Crystal	Symmetry	System	experiment	Method	Remark	Shear sound speed (polycrystalline) [km s⁻¹]	θD from the mean sound velocity [K]
ordered AlP₀.₂₅Sb₀.₇₅	No. 25	-	-	r²SCAN	-	3.057	337.1
3C-silicon carbide	-	-	Debye temperature = 1200 K (3C); SiC (phase not stated): transverse speed of sound = 7485 m/s (ceramic)	SevenNet-0 (machine-learned potential)	-	6.128	926.0
CrSi2	P6422	-	Debye temperature = 793 K (single crystal, from elastic constants, from the single-crystal elastic constants of Nakamura)	GGA-PBEsol	-	5.692	825.6
cubic tungsten trioxide	-	-	WO3 (phase not stated): Debye temperature = 380 K (1 to 55 K, calorimetric, heat capacity)	GGA-PBEsol	-	4.329	598.1
InGa₂AlO₆	No. 8	-	-	GGA-PBEsol	-	3.397	507.9
ordered Sn₀.₅Ge₀.₅	No. 186	-	-	PET-OMat-S (machine-learned potential)	-	2.253	239.5
InGaAlP₃	No. 156	-	-	GGA-PBEsol	-	3.305	391.3
Rh₃Cu	No. 47	-	-	GGA-PBEsol	-	3.227	454.7
TaAs	P63/mmc	-	-	GGA-PBEsol	-	2.981	383.4
Cs₂O₆IBr	No. 8	-	-	GGA-PBEsol	-	1.621	198.6
Al2AsSb	P-4m2	-	-	GGA-PBEsol	-	2.886	323.2
Y₂InN₃	No. 12	-	-	PET-OMat-S (machine-learned potential)	-	3.512	480.3
SiGe	Imm2	-	-	LDA	-	3.907	468.8
R8 Ge	R-3	-	Ge (Fd-3m): transverse speed of sound = 3.26 km/s; Ge (phase not stated): Debye temperature = 374 K (low temperature limit)	MACE-MPA-0 (machine-learned potential)	-	2.369	282.7
ordered Ta₀.₇₅Nb₀.₂₅N	No. 12	-	-	PET-OMat-S (machine-learned potential)	-	3.660	549.4
Si	Ia-3	-	Debye temperature = 517 K (polycrystal, calorimetric, low-temperature heat capacity); Si (Fd-3m): transverse speed of sound = 5.34 km/s	MACE-MPA-0 (machine-learned potential)	-	4.441	553.0
γ-copper(I) chloride	-	relaxed from R3m	transverse speed of sound = 1.456 km/s (zincblende, Hill average from single-crystal stiffnesses, ultrasonic pulse), Debye temperature = 240 K (sphalerite, 300 K)	GFN1-xTB (tight binding)	-	1.789	219.0
Li₂PbIn	No. 139	-	-	PET-MAD-S 1.6 (machine-learned potential)	-	1.486	180.1
MoTi	No. 221	-	-	GGA-PBEsol	doubtful	1.456	199.2
CuNiAl	No. 47	-	-	GGA-PBEsol	-	3.005	416.1
Ga2PAs	Pmn21	-	-	r²SCAN	-	3.338	396.4
TiNbN₂	No. 227	-	-	MACE-MPA-0 (machine-learned potential)	-	4.319	663.0
anatase (titanium dioxide)	-	-	TiO2 (phase not stated): Debye temperature = 781 K (298 K, from elastic constants, sound velocities); TiO2 (rutile, P42/mnm): transverse speed of sound = 5.04 km/s	GFN1-xTB (tight binding)	-	3.091	477.6
SnCd₂F₆	No. 65	-	-	PET-MAD-S 1.6 (machine-learned potential)	-	2.147	299.0